With r2SCAN0, we obtain for hübnerite (MnO4W) (structure optimized with r2SCAN+U) a theoretical band gap of 4.44 eV.
Calculations on trirutile O6Ta2Zn with B3LYP yield a formation energy of -2.81 eV/atom.
Calculations on Bi12O20Si (I23, #197) with LAK yield a bulk modulus of 60 GPa. Experiment gives it a bulk modulus of 63 GPa (powder, synchrotron X-ray diffraction under pressure).
Calculations on 3R-ZrCl2 (R3m) with PBE+D3 yield a lattice constant a of 3.375 Å and a lattice constant c of 19.294 Å. Measurements on ZrCl2 (R3m) find a = 3.382, c = 19.38 Å (diffraction).
With PBE+D3, we obtain for spinel Sn3N4 (Fd-3m) a volume of 13.3 Å³/atom.
With revPBE, we obtain for FeB-type PtY (Pnma, #62) a formation energy of -1.26 eV/atom. In the lab, PtY (Pnma) shows a formation enthalpy of -208 kJ/mol (powder, direct synthesis calorimetry at 1473 K).
Calculations on SeZn with GGA-PBEsol yield an electronic permittivity of 7.44. In the lab, SeZn (F-43m) shows an electronic permittivity of 5.7.
Calculations on Magnéli phase O7Ti4 with AM05 yield a magnetic moment of 0.06 μB/atom.